First-principles data

Crystal	Symmetry	experiment	Theory	Remark	Result
rhombohedral BiKPo₂	R3̄m	-	HSE06	-	calculated minimum direct band gap 1.02 eV; calculated band gap in the presence of spin-orbit coupling 0.00 eV
monoclinic C₈H₁₈N₂O₉	P2/c	-	HSE06	-	calculated minimum direct band gap 6.72 eV; calculated band gap in the presence of spin-orbit coupling 6.72 eV
MgMnZrS4	Imma	-	HSE06	-	calculated minimum direct band gap 1.03 eV
monoclinic Fe₂CsCl₆	C2	-	HSE06	-	calculated minimum direct band gap 1.82 eV
rhombohedral CoTb₇I₁₂	R3̄	-	HSE06	4f levels left out	calculated minimum direct band gap 0.65 eV; calculated band gap in the presence of spin-orbit coupling 0.60 eV; calculated direct gap E_g,dir with spin-orbit coupling included 0.64 eV
SrSiN2	Pna21	SrSiN2 (P21/c): band gap 4.2 eV (powder, diffuse reflectance)	HSE06	-	calculated minimum direct band gap 4.33 eV; calculated band gap in the presence of spin-orbit coupling 4.32 eV
orthorhombic magnesium orthogermanate	Imma	Mg2GeO4 (spinel, Fd-3m): optical gap 5.1 eV (film, spectroscopic ellipsometry)	HSE06	-	calculated minimum direct band gap 5.06 eV; calculated band gap in the presence of spin-orbit coupling 4.94 eV
monoclinic SrIBr₂	C2/m	-	HSE06	-	calculated minimum direct band gap 2.73 eV; calculated band gap in the presence of spin-orbit coupling 2.58 eV; calculated direct gap E_g,dir with spin-orbit coupling included 2.60 eV
tetragonal UCaNa₂S₄	I4̄m2	-	r2SCAN	-	calculated minimum direct band gap 0.89 eV; calculated band gap in the presence of spin-orbit coupling 0.46 eV
trigonal Mo₂WTe₂Se₂S₂	P3m1	-	HSE06	-	calculated minimum direct band gap 0.44 eV; calculated band gap in the presence of spin-orbit coupling 0.12 eV; calculated direct gap E_g,dir with spin-orbit coupling included 0.26 eV
tetragonal ordered Na₁.₅Li₀.₅Se	P4̄m2	-	HSE06	-	calculated minimum direct band gap 3.21 eV; calculated band gap in the presence of spin-orbit coupling 3.08 eV; calculated direct gap E_g,dir with spin-orbit coupling included 3.08 eV
triclinic C₁₂H₃₂Br₂CoO₁₀	P1̄	-	HSE06	-	calculated minimum direct band gap 4.87 eV